{"compound": "Sc3C", "space_group": "R-3m", "system": "neutral C vacancy, 36-atom cell", "method": "DFT (LDA)", "mean density of states in a window of roughly ±0.4 eV centred on EF [states/eV per atom]": 1.288}
{"compound": "Li2SiZn", "space_group": "P6_3/mmc, No. 194", "system": "(0001) surface, 4.1 Å slab", "method": "rVV10", "workfunction [eV]": 2.30}
{"compound": "Ni4O5Zn", "space_group": "C2/m, No. 12", "system": "(1 0 0) surface, 12.8 Å slab", "method": "DFT-PBEsol", "remark": "not the ground state; doubtful", "average distance from each atom to its closest neighbor [Å]": 1.927, "extent of the slab's atomic coordinates along the surface normal [Å]": 12.37, "minimum nearest-neighbour distance [Å]": 1.787}
{"compound": "Ga3Al5P4As4", "space_group": "P1", "method": "hybrid DFT (HSE06)", "calculated widest gap in the density of states around EF [eV]": 2.032, "calculated energy gap between occupied and unoccupied states [eV]": 2.032}
{"compound": "Pt2PdB", "space_group": "Cmcm", "system": "(100) surface, 5.1 Å film", "method": "r2SCAN+SOC", "workfunction [eV]": 5.07}
{"compound": "BiS4Sr3", "space_group": "I4/mmm, No. 139", "method": "DFT (r2SCAN)", "formation energy per atom [eV per atom]": -1.86}
{"compound": "Mn3Ni", "space_group": "I4/mmm, No. 139", "system": "(1 0 0) surface, 5.2 Å slab", "method": "DFT-PBEsol", "remark": "doubtful", "calculated electronic band gap [eV]": 0.00}
{"compound": "Zr3RhCo2Ga3", "system": "(10-10) film, about 12 Å thick (on the ordered crystal's own axes), with Ni for the outermost Co", "method": "DFT-PBEsol", "mean density of states in a window of roughly ±0.2 eV centred on EF [states/eV per atom]": 0.792}
{"compound": "Heusler AlCo2Nb", "system": "Ni substituting for Co, substituted fraction x = 1/16", "method": "DFT (r2SCAN)", "mean density of states in a window of roughly ±0.4 eV centred on EF [states/eV per atom]": 0.210, "electron spin polarization in an energy window around EF [%]": 81.84, "cell spin magnetic moment [μ_B]": 17, "largest atomic spin magnetic moment [μ_B]": 1.292}
{"compound": "BeLiN", "space_group": "P2_1/c, No. 14", "method": "DFT-PBEsol", "calculated lowest direct band-gap energy E_dir [eV]": 2.835}
{"compound": "Mg2Pb3S2Se3", "space_group": "Imm2, No. 44", "method": "PET-OMat-S (machine-learned potential)", "V/N [Å³/atom]": 25.5}
{"compound": "Al3Co4Fe", "space_group": "P4/mmm, No. 123", "system": "neutral antisite Fe on the Al sublattice (site 1 of 2), 32-atom simulation cell", "method": "DFT-PBEsol", "average outward movement of the atoms coordinating the defect site [Å]": -0.019, "largest displacement magnitude among host-lattice atoms [Å]": 0.019}
{"compound": "PuRu2", "space_group": "Fd-3m, No. 227", "system": "Pd substituting for Ru, substituted fraction x = 1/16", "method": "DFT-PBEsol", "lattice parameter a [Å]": 7.405, "mean dopant–neighbour distance over the 6 closest atoms [Å]": 2.651, "ΔV_atom/V_atom [%]": 0.406}
{"compound": "Heusler Au2InTh", "system": "(1 1 0) surface, 12.5 Å slab", "method": "DFT-PBEsol", "mean density of states in a window of roughly ±0.2 eV centred on EF [states/eV per atom]": 0.584}
{"compound": "Sr2Pd4As3", "space_group": "I-4m2", "system": "(100) surface, 8.5 Å film", "method": "DFT (r2SCAN)", "calculated electronic band gap [eV]": 0.00}
{"compound": "AsCo6P5Ta3", "space_group": "C2/m, No. 12", "system": "dopants close together", "method": "HSE03", "mean density of states in a window of roughly ±0.4 eV centred on EF [states/eV per atom]": 0.403}
{"compound": "Ir4Mg3Zr", "space_group": "P4/mmm, No. 123", "system": "Ru substituting for Ir, substituted fraction x = 1/16", "method": "HSEsol", "mean density of states in a window of roughly ±0.4 eV centred on EF [states/eV per atom]": 0.301}
{"compound": "CuPd9Sn2", "space_group": "P4/mmm, No. 123", "method": "DFT (r2SCAN)", "mean density of states in a window of roughly ±0.4 eV centred on EF [states/eV per atom]": 0.738}
{"compound": "MgScY2", "space_group": "P4mm, No. 99", "system": "(1 1 0) surface, 14.9 Å slab", "method": "DFT-PBEsol", "E_surf [J m⁻²]": 1.06}
{"compound": "ordered HfS1.5Se0.5", "space_group": "P3m1, No. 156", "system": "Ta substituting for Hf (site 4 of 4), substituted fraction x = 1/12", "method": "rVV10", "remark": "doubtful: the moment doesn't fit the electron count, so bands are partly filled on this k-mesh", "cell spin magnetic moment [μ_B]": 0.588, "largest atomic spin magnetic moment [μ_B]": 0.203}
{"compound": "Mo3RuN4", "space_group": "P-6m2", "method": "DFT (r2SCAN)", "K0 [GPa]": 353}
{"compound": "GeNi4Zn3", "space_group": "I4/mmm, No. 139", "system": "(1 0 0) surface, 9.6 Å slab", "method": "hybrid DFT (HSE06)", "remark": "doubtful: it includes the strain energy of another functional's geometry", "E_surf [J m⁻²]": 1.43}
{"compound": "CuOPU", "space_group": "P4/nmm, No. 129", "method": "DFT-PBEsol", "lattice parameter a [Å]": 3.700, "lattice parameter c [Å]": 8.141, "experiment": "a = 3.782 Å (single crystal, 153 K, single-crystal X-ray diffraction)"}
{"compound": "ordered Tl2CSe0.5S2.5", "space_group": "C2, No. 5", "method": "DFT (r2SCAN)", "density ρ [g/cc]": 5.732, "average distance from each atom to its closest neighbor [Å]": 2.191, "lattice parameter a [Å]": 11.02, "length of lattice vector b [Å]": 6.847, "lattice parameter c [Å]": 9.414, "β (conventional cell) [°]": 118.2}